| formula | space group | measured | theory | shear modulus G [GPa] | Young's modulus (Y) [GPa] |
|---|---|---|---|---|---|
| MnVSiO4 | Imma, no. 74 | - | r2SCAN+U | 94 | 244 |
| NaCaTiTaO6 | P21, no. 4 | - | r²SCAN | 90 | 224 |
| Li3GeSb3Te7 | P3m1, no. 156 | - | r²SCAN | 9 | 25 |
| Ni2RhIr2 | C2/m | - | r2SCAN+rVV10 | 149 | 381 |
| Y2Co3Al9 | C2/c, no. 15 | - | r²SCAN | 85 | 206 |
| rocksalt GaP | Fm-3m, no. 225 | GaP (F-43m): shear modulus = 56.5 GPa, Young's modulus = 140 GPa | r²SCAN | 37 | 100 |
| Li2SiO3 | C2/m, no. 12 | - | r²SCAN | 118 | 280 |
| Ag3In8Ga | Pm-3m, no. 221 | - | r²SCAN | 15 | 40 |
| HgCdTe2 | I-42d | - | r2SCAN+rVV10 | 13 | 37 |
| RePt2 | P63/mmc | - | r²SCAN | 92 | 250 |
| Cu2Ta4O11 | Ama2, no. 40 | - | r²SCAN | 48 | 133 |
| Sm3O3(PO4) | P21/c, no. 14 | - | r²SCAN | 40 | 105 |
| AgIn3Sb2Te2 | P-4m2 | - | r2SCAN+rVV10 | 17 | 46 |
| NaCaTiV3Co4Sb6 | Pm, no. 6 | - | r²SCAN | 46 | 116 |
| InSb3O6 | P21, no. 4 | - | r2SCAN+rVV10 | 22 | 53 |
| B-type Sc2O3 | C2/m | Sc2O3 (Ia-3): shear modulus = 90.52 GPa (sonic resonance), Young's modulus = 228 GPa (polycrystal, 99.8% dense, ultrasonic pulse-echo) | r²SCAN | 85 | 221 |